- TaHfSiGe (space group Pmm2): PET-OMAD-S (machine-learned potential) (remark: doubtful: it relaxed to a cell whose proportions differ from the given one's by over 8%) volume per atom 17.0 Å^3/atom
- CuPb2TeO6 (space group I4/m), biaxially strained by +2% in the (001) plane: DFT-PBEsol net spin moment 0.10 μ_B/atom
- Al2SrSi2 (space group P-3m1): DFT-PBEsol a-axis lattice constant 4.178 Å, c 7.329 Å, density ρ 2.965 g/cm^3, mean NN distance 2.644 Å, shortest Al–neighbor distance in the first coordination shell 2.521 Å, longest Al bond length in the first coordination shell 2.583 Å [measured: a = 4.19, c = 7.429 Å (trigonal CaAl2Si2-type, powder XRD)]
- Ga2InAs2Sb (space group Imm2): DFT-PBE (remark: doubtful: it includes the strain energy of another functional's geometry) formation energy from the elements -0.22 eV/atom
- PbSnBr4 (space group P4/nmm): DFT (LDA) CBM effective mass 0.34 m_0
- ZnCs3Br5 (space group I4/mcm), biaxially strained by -3% in the (001) plane: DFT-r2SCAN calculated band gap E_g 4.40 eV
- VPtTe4 (space group P2/m): PBE+D3(BJ) formation energy from the elements -0.27 eV/atom
- HgSbSe2 (space group P3m1): AM05 density of electronic states g(E) within roughly 0.2 eV on either side of the Fermi level 0.448 states/eV per atom, average Fermi velocity 4.093 10⁵ m/s
- ScCuTe2 (space group R-3m): DFT-PBE Hill shear modulus 16.60 GPa, E_VRH 45.44 GPa, Poisson's ratio from the Hill-averaged bulk and shear moduli 0.369, polycrystalline P-wave velocity 3.624 km s⁻¹, polycrystalline transverse sound velocity 1.651 km s⁻¹, Θ_D (elastic) 190.0 K
- vacancy-ordered double perovskite cesium hexaiodotellurate: MACE-MPA-0+D3(BJ) (machine-learned potential) volume per atom 45.3 Å^3/atom
- ZrTiO4 (space group Cmmm): PET-OMat-S (machine-learned potential) volume per atom 11.9 Å^3/atom
- AgLuRb2I6 (space group Fm-3m), lattice parameters set to K2LuAgI6 values: PBE0@PBE calculated smallest valence-to-conduction band gap at the same k-point 4.036 eV
- gamma-trisilicon tetranitride (space group Fd-3m), +1% (001) biaxial strain, out-of-plane dimension fixed: DFT-PBEsol calculated smallest valence-to-conduction band gap at the same k-point 3.043 eV [measured: unstrained Si3N4 (γ, spinel, Fd-3m): band gap 5.05 eV (direct)]
- HfGe2SiO8 (space group P2/m): SevenNet-l3i5 (machine-learned potential) frequency of the lowest Γ-point optical mode (negative values denote imaginary frequencies) 115.9 cm-1
- Al3InO6 (space group R32), R3 ordering, 38% unlike pairs: DFT (LDA) m_h* (harmonic average over directions) 1.880 m_0
- TiZr2Ba3O9 (space group P4/mmm), +1% strain applied along the [110] axis: DFT-r2SCAN a-axis lattice constant 4.167 Å, c 12.35 Å, density ρ 6.092 g/cm^3, mean NN distance 2.213 Å, shortest Ba–neighbor distance in the first coordination shell 2.847 Å, longest Ba bond length in the first coordination shell 2.979 Å
- HfSiC2 (space group P63mc), biaxially strained by -1.6% in the (0001) plane: optB88-vdW CBM effective mass 0.30 m_0
- SiGe3O8 (space group C2), -1% uniaxial strain along [010]: GLLB-SC m_h* (harmonic average over directions) 3.567 m_0
- CdNiCl4 (space group C2/m): rVV10 volume per atom 22.5 Å^3/atom
- MoHfN2 (space group P-3m1), biaxially strained by -1.5% in the (0001) plane: DFT-PBE volume per atom 10.8 Å^3/atom
- Cr2PI (space group Pmn21): SCAN net spin moment 0.00 μ_B/atom
- ZrSnO3 (space group R3m), biaxially strained by -0.5% in the (0001) plane: DFT-r2SCAN volume per atom 14.6 Å^3/atom
- Ga2Nb3 (space group P4/mbm), lattice parameters set to Zr3Ga2 values: DFT-r2SCAN calculated band gap E_g 0.00 eV
- zirconium orthogermanate (space group I-4m2): MACE-MPA-0 (machine-learned potential) Hill shear modulus 53.05 GPa, E_VRH 143.7 GPa, elastic stiffness constant C11 256.5 GPa, elastic stiffness constant C12 108.1 GPa, elastic stiffness constant C13 129.5 GPa, elastic stiffness constant C33 229.0 GPa